Simulation summary

Calculations on ordered AcLuTe₂.₅S₀.₅ (space group Cm) with r²SCAN yield a directional harmonic mean hole mass ⟨1/m_h*⟩⁻¹ of 0.417 m_0 and a mixing enthalpy with respect to Cmcm AcLuS₃ and Cmcm AcLuTe₃ of 52.38 meV atom⁻¹.
Calculations on SnGa₂In (space group P4/mmm) with r²SCAN yield an a-axis lattice constant of 5.371 Å, a cell length c of 3.134 Å, a density of 6.849 g/cc and a mean distance to the closest neighbouring atom of 3.109 Å.
With PET-OMAD-S (machine-learned potential), we obtain for Pd₂La₂SiAs (space group P-6m2) a G_H of 26.56 GPa, a Hill-averaged Young's modulus of 72.66 GPa, an elastic constant C11 of 153.4 GPa, an elastic constant C12 of 96.73 GPa, an elastic constant C13 of 72.74 GPa and an elastic constant C33 of 89.80 GPa.
Calculations on MgSn5 (space group P-62m) with AM05 yield a DOS near E_F (about ±0.2 eV) of 0.516 states/eV per atom.
With PBEsol, we obtain for Pt2AuAl (space group P4/mmm) (remark: without LO-TO splitting) a highest-frequency Γ mode without LO–TO splitting of 207 1/cm.
With r²SCAN+D3(BJ), we obtain for AgH₄MoNSe₄ (space group I-4) an atomic volume of 17.9 Å³/atom.
Calculations on La₂Te₂S (space group R-3m) with HSE06+D3(BJ) yield a calculated band gap of 1.31 eV.
In experiments on Cu2O (Pn-3m), the volume is 12.97 Å³/atom (diffraction). With vdW-DF3-opt1, we obtain for cuprite Cu₂O an atomic volume of 12.7 Å³/atom.
Calculations on Mo₂H (space group I4₁/amd) with SG4 yield a formation energy from the elements of 0.07 eV atom⁻¹.
With SOGGA, we obtain for Zn₃AgKS₃O (space group Cm) a calculated band gap of 0.38 eV.
Calculations on PbTl₂HgCl₄ (space group C2/m) (-3% biaxial strain in the (100) plane, other dimensions held) with HSE06 yield a calculated band gap of 2.08 eV.
With HISS, we obtain for Zr2MoAu (space group Fm-3m) (+3% biaxial strain in the (001) plane, other dimensions held) a DOS near E_F (about ±0.2 eV) of 0.763 states/eV per atom, an average band velocity magnitude at E_F of 3.903 10⁵ m/s, a strain energy of 36.07 meV atom⁻¹ and an average in-plane stress (tensile positive) of 9.511 GPa.
Calculations on CsCuC2 (space group P4/mmm) with rev-vdW-DF2 yield a lowest zone-center optical phonon frequency (negative if imaginary) of 31.82 1/cm.
Calculations on SnPdMg₄ (space group I422) with r²SCAN (remark: without LO-TO splitting) yield a highest-frequency Γ mode without LO–TO splitting of 258 1/cm.
With r²SCAN, we obtain for Bi₂Co₂VTi (space group P-4m2) (on the lattice of TiVCo2Sb2) a net magnetization of 0.17 μ_B/atom.
Calculations on 1T-HfTe₂ with LDA yield a DOS near E_F (about ±0.2 eV) of 0.317 states/eV per atom and an average band velocity magnitude at E_F of 5.546 10⁵ m/s.
Calculations on CuHfSi₂ (space group P4/nmm) (-1.2% biaxial strain in the (001) plane) with PET-OMat-S (machine-learned potential) yield an atomic volume of 15.1 Å³/atom.
Calculations on Sc4PtIr3 (space group I4/mmm) with r²SCAN yield a resistivity ρ at 300 K of 7.0 μΩ cm.
With PBEsol, we obtain for PbCa₄TeSe₄ (space group I4/m) a lowest zone-center optical phonon frequency (negative if imaginary) of 48.79 1/cm, a mean high-frequency relative permittivity of 8.361, a polarization-averaged long-wavelength refractive index of 2.892 and a birefringence (n_e − n_o) of 0.660.
With LAK, we obtain for AlGaTi (space group P4/nmm) (on the lattice of HfGaAl) a calculated band gap of 0.00 eV.
Calculations on SrCaSc4O8 (space group F-43m) (+2.25% biaxial strain in the (110) plane, other dimensions held) with HSE06 (remark: without LO-TO splitting) yield a highest-frequency Γ mode without LO–TO splitting of 620 1/cm.
Calculations on HfThCl8 (space group I-4m2) (+1% biaxial strain in the (110) plane) with HSE06 yield a calculated smallest direct gap of 4.713 eV.
When HgTe (zinc blende, F-43m) is measured, the highest zone-centre phonon is 116 cm⁻¹ (film, 1.5 K, resonant Raman scattering). With Stillinger-Weber (force field), we obtain for HgTe (space group F-43m) (+2.4% biaxial strain in the (001) plane, other dimensions held) (remark: without LO-TO splitting) a highest-frequency Γ mode without LO–TO splitting of 163 1/cm.
Calculations on Al₂AgZr (space group P4/mmm) (on the lattice of ZrCuAl2) with SCAN+rVV10 yield a DOS near E_F (about ±0.2 eV) of 0.375 states/eV per atom and an average band velocity magnitude at E_F of 6.102 10⁵ m/s.